We ran r2SCAN on Co₃Te₄ [Fd-3m] and found that its atomic volume is 21.9 Å^3/atom.
We ran r2SCAN on TiAlB₄ [P6/mmm] and found that its atomic volume is 8.5 Å^3/atom.
When Cu₂Hg₃SiS₆ [P2₁2₁2₁] is calculated with r2SCAN, the atomic volume is 21.8 Å^3/atom.
When K2HgGeTe4 [I-42m] is calculated with r2SCAN, the atomic volume is 34.0 Å^3/atom.
When Al₂BiP [I-42d] is calculated with r²SCAN+rVV10, the atomic volume is 25.4 Å^3/atom.
When BaSrMgMoO6 [F-43m] is calculated with r2SCAN, the atomic volume is 12.8 Å^3/atom.
We ran r²SCAN+U on CuNiMn₂O₆ [P1] and found that its atomic volume is 9.5 Å^3/atom.
We ran r²SCAN+U on AlMoO₂(OH)₂ [P2₁] and found that its atomic volume is 8.3 Å^3/atom.
When Hg [P6/mmm] is calculated with r²SCAN+rVV10, the atomic volume is 25.1 Å^3/atom. Measurements on Hg (P21/c) find a volume of 45.13 Å³/atom (diffraction).
When InS₉ [P-3] is calculated with HSEsol, the atomic volume is 28.7 Å^3/atom.
We ran r2SCAN on Sm₂LuSi₆N₁₁ [P4bm] and found that its atomic volume is 11.9 Å^3/atom.
When CrTaO₄ [P2/m] is calculated with r²SCAN+U, the atomic volume is 11.6 Å^3/atom.
We ran HSEsol on ZrSnO₄ [Cmmm] and found that its atomic volume is 12.2 Å^3/atom.
When Ti3W2ReSi12 [P6422] is calculated with r2SCAN, the atomic volume is 13.5 Å^3/atom.
When ZnAlAsTe [Pmn2₁] is calculated with r2SCAN, the atomic volume is 25.5 Å^3/atom.
We ran r2SCAN on NaCaNi2H6 [Fm-3m] and found that its atomic volume is 8.2 Å^3/atom.